Computed values

| Formula | Symmetry | Case | lab value | Theory | Remark | V/N [Å³/atom] |
|---|---|---|---|---|---|---|
| wurtzite boron nitride | - | -1.5% uniaxial strain along [11-20] | unstrained BN (F-43m): volume 5.91 Å³/atom (diffraction) | DFT (PBEsol) | - | 5.8 |
| niobium(V) oxide | Cmmm | - | Nb2O5 (C2/c): volume 11.91 Å³/atom (diffraction) | DFT (PBEsol) | - | 13.7 |
| CsCl-type MnZn | - | - | volume 14.47 Å³/atom (diffraction) | DFT (PBEsol) | not the ground state | 12.7 |
| A-type Y2O3 | P-3m1 | +1% biaxial strain in the (11-20) plane | unstrained Y2O3 (Ia-3): volume 15.07 Å³/atom (298 K, diffraction) | DFT (PBEsol) | - | 13.4 |